DFT results

- Y8MnFe4Sc3O24 (space group Cc, no. 9): HSE volume 11.6 Å³ per atom
- TaNiB (space group P-62m, no. 189): r²SCAN volume 10.9 Å³ per atom
- CaYMnZrO6 (space group Cc, no. 9): r²SCAN volume 12.3 Å³ per atom
- 1T-titanium ditelluride (space group P-3m1, no. 164): r2SCAN+rVV10 volume 27.3 Å³ per atom [measured: volume 26.76 Å³/atom (diffraction)]
- Th3P2N2 (space group R-3m, no. 166): r²SCAN volume 21.6 Å³ per atom
- AgCuFe2Se4 (space group I-4): r²SCAN volume 22.5 Å³ per atom
- CuZn9O10 (space group P1, no. 1): r²SCAN volume 11.8 Å³ per atom
- Y6O8(O2) (space group P21/m, no. 11): r²SCAN volume 13.3 Å³ per atom
- VCr2CoAs3 (space group C2/m, no. 12): r2SCAN+rVV10 volume 15.2 Å³ per atom
- Ti3Si (space group Cmcm, no. 63): r²SCAN volume 16.2 Å³ per atom
- Cs2SrFe12O20 (space group Fm-3, no. 202): r2SCAN+U volume 15.6 Å³ per atom
- TaFe2As3 (space group Amm2, no. 38): r2SCAN+rVV10 volume 15.7 Å³ per atom